Simulation summary

| Crystal | Symmetry | Case | Theory | Result | observed |
|---|---|---|---|---|---|
| AsBaCdH | P4/nmm | - | PBEsol | harmonic average of the effective mass of holes over crystal directions 0.280 mₑ; Hill shear modulus 25.44 GPa; modulus of elasticity (Hill average) 63.05 GPa; C11 102.1 GPa; C12 20.51 GPa | - |
| AsB4P2Sb | R3m | - | GFN1-xTB (tight binding) | min. optical phonon freq. at Γ (imag. as negative) 81.42 1/cm | - |
| Ba4SbP | Cmcm | - | HSE06 | E_form -0.91 eV per atom | - |
| Cu8Co | I4/mmm | - | HSE06 | near-Fermi-level density of states (DOS, window half-width ≈ 0.2 eV) 0.258 states/eV per atom; spin polarization near EF -7.43 %; maximum local spin moment 2.001 μ_B | - |
| barium calcium beryllium nitride Ba3CaBe2N4 | Amm2 | - | r2SCAN | cell volume per atom 19.1 Å³ per atom | - |
| NaSbS2 | C2/c | on the lattice of NaAsS2 | TASK | calculated energy band gap 0.71 eV | unstrained NaSbS2 (monoclinic, C2/c): band gap = 1.73 eV (powder, 300 K, UV-Vis diffuse reflectance) |
| InGa4As5 | I-4m2 | on the lattice of InGa4P5 | r2SCAN | calculated energy band gap 1.39 eV | Ga0.8In0.2As (alloy, F-43m): band gap = 1.13 eV (film, 300 K, direct; epitaxial single crystal on (100) GaAs, n = 1e17-1e18 cm-3, electroreflectance) |
| reidite (O4SiZr) | I4_1/a | (001)-plane biaxial strain: +1.6% | rigid-ion Morse (force field) | strain energy Es 9.316 meV per atom; mean in-plane stress σ∥ (positive = tensile) 9.104 GPa | - |
| lead scandium sulfide PbSc2S4 | R-3m | - | r²SCAN+rVV10+SOC | harmonic average of the effective mass of holes over crystal directions 0.975 mₑ | - |
| Mg2BN2Br | C2/c | at 8 GPa | B3LYP | calculated Eg (direct) 5.805 eV | - |
| Cd2Ag3 intermetallic | Immm | - | r2SCAN | cell volume per atom 18.4 Å³ per atom | - |
| MnCu2Ga intermetallic | Fm-3m | - | LDA | near-Fermi-level density of states (DOS, window half-width ≈ 0.2 eV) 0.377 states/eV per atom; mean Fermi velocity ⟨vF⟩ 6.666 10⁵ m/s; spin polarization near EF -5.83 %; maximum local spin moment 3.145 μ_B | - |
| scandium indium gallium nitride ScInGa2N4 | P3m1 | - | WC | cell volume per atom 13.3 Å³ per atom | - |
| gallium aluminum nitride GaAl7N8 | Cmmm | (001)-plane biaxial strain: -2% | PET-OMat-S (machine-learned potential) | strain energy Es 13.28 meV per atom; mean in-plane stress σ∥ (positive = tensile) -12.59 GPa | - |
| BaSr2CaTe4 | P2/m | - | HISS | calculated Eg (direct) 2.646 eV | - |
| ZrPtZnIn | F-43m | - | PBEsol | C44 67.67 GPa; ħω_p (directional average) 4.888 eV; bulk resistivity × MFP, directional mean 13.62 10⁻¹⁶ Ω m²; Voigt-Reuss-Hill Poisson ratio ν_VRH 0.381; longitudinal wave velocity of the polycrystalline aggregate 4.187 km/s; aggregate shear-wave velocity VS 1.834 km/s | - |